Simulation summary

Crystal, Space group, Case, expt., Method, Remark, Top optical phonon [cm⁻¹]
Al1 Co2 Cu4, "R3m, rhombohedral", -, -, PET-OMat-S (machine-learned potential), without LO-TO splitting, 322
Cu3 Mo4 O12 Y1, "Im-3, cubic", -, -, GGA-PBEsol, without LO-TO splitting, 635
orthorhombic sodium fluoroborate, -, uniaxially strained by +2.4% along [001], -, GGA-PBEsol, without LO-TO splitting, 1090
C1 Mo1 Pb1 Ti1, "P63mc, hexagonal", -, -, PET-OMat-S (machine-learned potential), without LO-TO splitting, 606
ordered Si0.5Ge0.5, "P-6m2, hexagonal", "biaxial ε_∥ = +1.5%, (10-10) plane", "Si0.5Ge0.5 (diamond-type random alloy, Fd-3m): highest zone-centre phonon = 490 cm⁻¹ (film, 300 K, Raman scattering)", HSE06, without LO-TO splitting, 459
Ag1 As1 Zn1, "P63mc, hexagonal", -, -, GGA-PBEsol, without LO-TO splitting, 228
Pt8Cu, I4/mmm, -, -, GFN1-xTB (tight binding), without LO-TO splitting, 141
Fe5 Pd1 Pt2, "Imm2, orthorhombic", -, -, SevenNet-0 (machine-learned potential), without LO-TO splitting, 310
HgSnSTe, R3m, -, -, SevenNet-l3i5 (machine-learned potential), without LO-TO splitting, 216
Ba2CaWO6, Fm-3m, -, "highest zone-centre phonon = 838 cm⁻¹ (powder, Raman)", MACE-MPA-0 (machine-learned potential), without LO-TO splitting, 800
C8H16N2O8S2, P-1, at 2 GPa, -, r2SCAN+D3(BJ), without LO-TO splitting, 3402
Ti2TaNbNi2Ga10, I4/mmm, -, -, SevenNet-l3i5 (machine-learned potential), without LO-TO splitting, 246
B1 Ir4 Ni2 Ti2, "I4/mmm, tetragonal", -, -, MACE-MPA-0 (machine-learned potential), without LO-TO splitting, 711
Al2 Ca2 Zn5, "P4/mmm, tetragonal", -, -, LDA, without LO-TO splitting, 349
Au2 S3 Se1 Si1 Zn1, "Cm, monoclinic", -, -, PET-OMat-S (machine-learned potential), without LO-TO splitting, 491
Ag1 Co1 Sn6, "R-3, rhombohedral", -, -, r²SCAN, without LO-TO splitting, 253
beta-cristobalite-type germania, "I-42d, tetragonal", -, "GeO2 (rutile-type, P42/mnm): highest zone-centre phonon = 873 cm⁻¹ (300 K, micro-Raman spectroscopy)", GGA-PBEsol, without LO-TO splitting, 895
Ir1 Pd1 Sr1, "Imma, orthorhombic", -, -, SevenNet-0 (machine-learned potential), without LO-TO splitting, 175
IrAu3, Pm-3m, -, -, LDA, without LO-TO splitting, 191
S2 Sn1 W1 Y4, "P2/m, monoclinic", -, -, GGA-PBEsol, doubtful: it relaxed to a cell whose proportions differ from the given one's by over 8%; without LO-TO splitting, 324
Ag1 Ca1 Pb2, "P4/nmm, tetragonal", -, -, GGA-PBEsol, without LO-TO splitting, 171
Co1 Cu1 In1, "I4mm, tetragonal", -, -, WC, without LO-TO splitting, 224
nickel(III) sulfide, "R-3, rhombohedral", -, -, GGA-PBEsol, without LO-TO splitting, 366
barium hafnium sulfide, "R-3, rhombohedral", -, -, MACE-MPA-0 (machine-learned potential), without LO-TO splitting, 338
Ge1 Ta1 V1, "I4/mmm, tetragonal", -, -, SevenNet-l3i5 (machine-learned potential), without LO-TO splitting, 317
Cd1 Cs1 Mg3 P3, "Pmm2, orthorhombic", -, -, GGA-PBEsol, without LO-TO splitting, 354
Co8 Cu1, "I4/mmm, tetragonal", -, -, PET-OMat-S (machine-learned potential), without LO-TO splitting, 259
Cs1 Sb1 Sn1, "P63mc, hexagonal", -, -, optPBE-vdW, without LO-TO splitting, 160
As1 Co1 Rh2, "I4/mmm, tetragonal", -, -, HSE06, without LO-TO splitting, 254
BaCo2Ga2, I4/mmm, -, -, PET-OMat-S (machine-learned potential), without LO-TO splitting, 279
C6H6N2O2, "Pna21, orthorhombic", at a pressure of 4 GPa, -, r2SCAN+D3(BJ), without LO-TO splitting, 3466
Bi1 In9 Ni5, "P31m, trigonal", -, -, GGA-PBEsol, without LO-TO splitting, 219